Computed values

formula & symmetry & case & functional & remark & volume per atom [Å3/atom] & measured \\
\hline
Sn$_2$PtCdO$_6$ & No. 65 & - & DFT (r2SCAN) & - & 12.6 & - \\
ZnCo$_2$ScGe$_2$ & No. 164 & - & DFT (PBEsol) & - & 14.0 & - \\
AgYSrSe$_3$ & No. 63 & - & MACE-MPA-0 (machine-learned potential) & - & 26.0 & - \\
GaAlBaSe$_4$ & No. 40 & under uniaxial strain of +3% in the [001] direction & DFT (PBEsol) & - & 28.5 & - \\
CoC$_2$N$_2$S$_2$ & No. 12 & at 1.5 gigapascals & rVV10 & doubtful & 14.6 & CoC2N2S2 (C2/m) at ambient pressure: volume 16.55 Å³/atom (2 K, diffraction) \\
Mn$_2$Ti$_8$ZrHf & No. 2 & - & DFT (r2SCAN) & - & 16.7 & - \\
CaPt3B2 & P6/mmm & - & MS-PBEl & - & 13.9 & - \\
TaLiN$_2$ & No. 122 & - & vdW-DF-cx & - & 13.2 & - \\